Benchmark for LiScP2O7 (P21)

### Volume
| source | value | notes |
|---|---|---|
| measured | 12.46 Å³/atom | diffraction |
| r²SCAN | 12.54 Å³/atom | calculated |